Simulation summary

1. Ti4WC5 in R-3m: r2SCAN density ρ 7.11 g/cm3, ΔE vs. competing phases 45 meV per atom, E_coh per atom 7.27 eV atom⁻¹, Fermi-level density of states 0.20 per eV per atom
2. Pr2CoRuO6 in P21/c: r2SCAN+U (remark: 4f levels left out) calculated VBM–CBM gap 0.47 eV
3. manganese chromium osmium oxide (Mn2CrOsO6) in R3: r2SCAN+U volume per atom 10.9 Å³/atom
4. sodium mercury sulfide (Na2HgS2) in C2/m: HSE06 calculated VBM–CBM gap 3.34 eV
5. sodium iron oxide (Na2Fe3O5) in P1: r2SCAN+U formation enthalpy -1.71 eV atom⁻¹
6. yttrium iron oxide (YFe2O4) in P21/m: r2SCAN+U volume per atom 12.6 Å³/atom
7. FeAl in P4/mmm: r2SCAN μ_0M_s 0.00 T, absolute value of the spin polarization at EF 0.0 %, ferromagnetic stabilization energy relative to the lowest competing magnetic order -179.3 meV per magnetic atom
8. C15 Mo2Zr in Fd-3m: r2SCAN volume per atom 18.3 Å³/atom [measured: volume 18.15 Å³/atom (diffraction)]